DFT results

CePa3C4 (P4/mmm, no. 123) | r2SCAN+rVV10 | ρ: 11.05 g/cm^3 | energy relative to competing phases: 31 meV per atom | energy of cohesion: 7.45 eV per atom | density of states at the Fermi level: 1.03 per eV per atom
Mn2Sb2O7 (Fd-3m) | r2SCAN+U | volume: 11.9 A^3/atom; vs experiment: Mn2Sb2O7 (P3121): volume 11.80 Å³/atom (diffraction)
CaMgZnAs2 (P3m1) | DFT-HSE06 | calculated minimum direct band gap: 1.51 eV | calculated energy gap including spin-orbit interaction: 1.40 eV | ρ: 4.18 g/cm^3 | energy relative to competing phases: -2 meV per atom
Li2Be2O3 (Cmc21, no. 36) | DFT-r2SCAN | ρ: 2.58 g/cm^3 | energy relative to competing phases: 112 meV per atom | energy of cohesion: 5.20 eV per atom
Pd9Au2Hg2InSb2 (P4mm, no. 99) | DFT-r2SCAN | volume: 16.9 A^3/atom
Gd3AuO6 (P-1, no. 2), (110) surface | DFT-r2SCAN | ionization potential (IP): 5.91 eV
CsGa(NH2)F3 (P212121) | DFT-HSE06 | volume: 16.8 A^3/atom
Ta2Se5 (P21/m, no. 11) | r2SCAN+rVV10 | Wulff-averaged surface energy: 0.36 J/m2 | proportion of the equilibrium particle surface occupied by the dominant facet type: 46 % | equilibrium morphology flatness: 2.16 | elongation of the equilibrium morphology: 1.38 | sphericity of the equilibrium crystal shape: 0.77 | E_f of a 5 nm nanoparticle: -0.718 eV per atom
BeAl15Hf7AsO40 (P1, no. 1) | r2SCAN0 | calculated band gap Eg: 7.09 eV
rock salt SrO | G₀W₀@r2SCAN | calculated Eg (G0W0): 5.62 eV; vs experiment: band gap 6.0 eV (NaCl type, approximate)
RbTl3Sr8BiNb11O40 (Pm, no. 6) | r2SCANh | ρ: 5.79 g/cm^3 | energy relative to competing phases: 11 meV per atom
AlSi2B4O5N4(OH) (P-1) | r2SCAN+rVV10 (remark: no self-trapped carrier was found) | STH binding energy: 0.00 eV
orthorhombic Mo2NiB2, (211) surface | RPBE | RPBE molecular adsorption energy of N2: -0.46 eV
NaYOs3Si3 (P4/nmm, no. 129) | DFT-r2SCAN | rigidity modulus: 56 GPa | Young modulus: 141 GPa
PdAuAl (P-62m, no. 189) | r2SCAN+rVV10 | ρ: 12.01 g/cm^3 | energy of cohesion: 4.62 eV per atom | density of states at the Fermi level: 0.181 per eV per atom
Be3TeSe2 (P61, no. 169) | r2SCAN+rVV10 | bulk modulus B: 73 GPa